formula; space group; case; method; remark; result; experiment
tetragonal TiPt4Al3; I4/mmm; -; HSE06; -; ΔE_f -1.11 eV per atom; -
cubic CH4 (methane); I-43m; at a pressure of 0.5 GPa; vdW-DF-C09; -; calculated bandgap energy 7.82 eV; -
Sc2InY2N5; I4mm; -; r2SCAN; -; calculated lowest direct bandgap 0.704 eV; -
ZnHg5Se4Te2; P3m1; -; PBEsol; -; minimum optical phonon frequency ω_min at the Γ point (imaginary modes negative) 14.88 cm^-1; -
ZrMo2SiC4; P3m1; +1% biaxial strain in the (10-10) plane; r2SCAN; -; "length of lattice vector c 10.23 angstrom; density 5.721 g/cc; avg. NN distance r_NN 1.986 angstrom; d_min(Si–first shell) 1.871 angstrom; longest Si bond length in the first coordination shell 2.053 angstrom; out-of-plane strain normal to (10-10) -0.876 %"; -
trigonal IrPt2Al2; P-3m1; at a pressure of 5 GPa; sX-LDA; -; calculated bandgap energy 0.00 eV; -
orthorhombic ReRh2; Cmcm; -; optB88-vdW; -; density of states within about 0.2 eV of the Fermi energy 0.678 states/eV per atom; -
tetragonal ZrIr2Zn; P4/mmm; -; BLYP; -; cell volume per atom 16.7 Å3/atom; -
monoclinic MoAlOCl4; C2; fixed MoTlOCl4 cell; r2SCAN; -; "density of states within about 0.2 eV of the Fermi energy 0.079 states/eV per atom; spin polarization ratio near the Fermi energy 100 %; largest atomic spin magnetic moment 1.910 μ_B"; -
Ca2Mg4SSe5; P-1; -; r2SCAN; -; ΔE_f -1.75 eV per atom; -
Ni2Ga2Al; P-3m1; -0.5% biaxial strain in the (0001) plane; SOGGA; -; cell volume per atom 13.2 Å3/atom; -
tetragonal Ca2Ag2SeTeF2; P4mm; -; LDA; -; electron band mass 0.19 m₀; -
tetragonal K2BaS2; I4/mmm; -; BEEF-vdW; -; minimum optical phonon frequency ω_min at the Γ point (imaginary modes negative) -55.64 cm^-1; -
TaPd; P4/nmm; -; PBEsol; -; ΔE_f -0.37 eV per atom; -
cubic TiRhAs; F-43m; uniaxially strained by -1% along [111]; HSE06; -; cell volume per atom 16.4 Å3/atom; unstrained TiRhAs (Pnma): volume 14.88 Å³/atom (diffraction)
cubic CaLi2In; Fm-3m; fixed CaAu2In cell; r2SCAN; -; calculated bandgap energy 0.00 eV; -
tetragonal Mo2IrSi3; P4/mmm; -; MACE-MPA-0 (machine-learned potential); -; cell volume per atom 13.6 Å3/atom; -
cubic K2SiH6 (potassium hexahydridosilicate); Fm-3m; -; LDA; -; minimum optical phonon frequency ω_min at the Γ point (imaginary modes negative) 146.0 cm^-1; -
HfNiRhIn; F-43m; -; HSE06; -; calculated bandgap energy 0.00 eV; -
SrMgCu2Zn2; P-3m1; -; r²SCAN+rVV10; -; cell volume per atom 19.1 Å3/atom; -
orthorhombic ReTiB2; Amm2; -; AM05; -; ΔE_f -0.78 eV per atom; -
rhombohedral TlInS2 (thallium indium disulfide); R3m; -; r2SCAN; without LO-TO splitting; highest-frequency Γ mode without LO–TO splitting 277 cm^-1; -
L10 CoPt; P4/mmm; uniaxially strained by +2% along [001]; TM; -; cell volume per atom 13.2 Å3/atom; unstrained CoPt (P4/mmm): volume 13.34 Å³/atom (diffraction)
TiRuCu; I4mm; -; PBEsol; -; "density of states within about 0.2 eV of the Fermi energy 0.899 states/eV per atom; mean Fermi velocity ⟨v_F⟩ 2.369 10⁵ m/s; Hill shear modulus 69.17 GPa; Young's modulus E in the Hill approximation 185.6 GPa; elastic constant C11 279.1 GPa; elastic constant C12 171.6 GPa"; -